First-principles data

According to HSE06+D3, InBiS (C2/m, #12) has a calculated smallest direct gap of 1.213 eV. At the HSE level, CsAsH2 (010) (Cm, #8) (11.9 Å thick film) shows a calculated smallest direct gap of 2.626 eV. According to HSEsol+SOC, Ge2STe (110) (P2_1/m, #11) (16.4 Å thick film) has a calculated smallest direct gap of 1.008 eV. According to evGW0@r2SCAN, a sheet of AlAsSiS (P3m1) (1 layer) has a calculated smallest direct gap of 4.114 eV. According to HISS+SOC, SrLaAgSe3 (001) (P2_1/m, #11) (9.7 Å thick film) has a calculated smallest direct gap of 2.379 eV. At the HSE06+D3(BJ) level, a sheet of W2Mo3S4Se6 (Cm, #8) (2L) shows a calculated smallest direct gap of 1.939 eV. When bulk YTaN2O (alloy, Pnma) is measured, the band gap is 2.1 eV (diffuse reflectance). According to HISS+SOC, YTaN2O (100) (Pnma, #62) (8.5 Å thick film) has a calculated smallest direct gap of 3.222 eV. At the r²SCAN level, the (100) surface plane of KAuO2 (potassium aurate(III)) (Cmcm, #63) (8.7 Å thick film) shows a calculated smallest direct gap of 1.780 eV. At the HSE level, MgCdTe2 (11-20) (R3m, #160) (11.4 Å thick film) shows a calculated smallest direct gap of 2.574 eV. At the HSE level, a (100) film of RbCaSb (around 11 angstroms thick, outermost calcium swapped out for magnesium) shows a calculated smallest direct gap of 1.576 eV. According to HSE, the (11-20) surface of In3AlN4 (R-3m) (8.0 Å film) has a calculated smallest direct gap of 0.303 eV. According to HSE, Ge2C (I-4m2, #119) (remark: doubtful) has a calculated smallest direct gap of 0.483 eV.